First-principles data

1. CsCl-type YZn, P = 2 GPa: PET-OMat-S (machine-learned potential) volume per atom 22.2 Å³ per atom [observed: YZn (Pm-3m) at ambient pressure: volume 22.56 Å³/atom (diffraction)]
2. macedonite (lead titanate), -0.8% axial strain in the [110] direction: DFT (PBE) (remark: doubtful) conduction-band effective mass 0.86 m₀
3. HfTiO4 (Pc): hybrid DFT (HSE06) theoretical E_gap 4.54 eV [observed: HfTiO4 (orthorhombic, Pbcn): optical gap 3.42 eV (film, as deposited, indirect allowed transition, XPS Hf:Ti 0.48:0.52, optical absorption)]
4. Cu3Ga3Se2STe3, two-dimensional (2D) nanosheet: DFT (PBEsol) (remark: doubtful) conduction band minimum below the vacuum level 4.82 eV
5. Pb3Ge2Si (P3m1): MACE-MPA-0 (machine-learned potential) min. optical phonon freq. at Γ (imag. as negative) 25.38 1/cm
6. ordered NaMg0.5Zn0.5As (P-4m2): DFT (PBEsol) formation enthalpy -0.52 eV/atom
7. zinc-blende FeN (F-43m): DFT (LDA) (remark: without LO-TO splitting) ω_max(Γ) 668 1/cm
8. ordered Ge0.75Si1.25C (Pm), biaxial ε_∥ = +1.6%, (100) plane: DFT (PBE) near-Fermi-level density of states (DOS, window half-width ≈ 0.4 eV) 0.176 states/eV per atom, mean in-plane stress σ_∥ (positive = tensile) 2.668 GPa